Simulation summary

ScAsO4 (Cmmm)
functional: HSEsol
calculated band gap: 2.54 eV

Ca3Zn2Ga (P4/mmm), -0.5% biaxial strain in the (100) plane
functional: HISS
calculated band gap: 0.00 eV

GaAl$_2$P$_3$ (P3m1), biaxial ε$_∥$ = -3.6%, (0001) plane
functional: DD-RSH-CAM
calculated band gap: 1.89 eV

HfZrCo2Cd (C2)
functional: HISS+SOC
calculated band gap: 0.00 eV

Ga$_6$Se$_5$S (P3m1)
functional: r2SCAN+D3(BJ)
calculated band gap: 1.48 eV

ScZr$_2$MgN (P4/mmm), biaxial ε$_∥$ = +1.6%, (001) plane
functional: HISS
calculated band gap: 0.00 eV

MgTe (F-43m), uniaxial [110] strain of +1%
functional: DFT (LDA)
calculated band gap: 2.15 eV
experiment: unstrained MgTe (F-43m): band gap = 3.5 eV (quoted in the Experimental column of Table 1)

ordered Cd$_{0.5}$Zn$_{0.5}$Se (Pmn2$_1$)
functional: DFT (PBEsol)
calculated band gap: 0.75 eV
experiment: Cd0.5Zn0.5Se (alloy, F-43m): band gap = 2.1 eV (experimental value quoted from Adachi's 2009 compilation)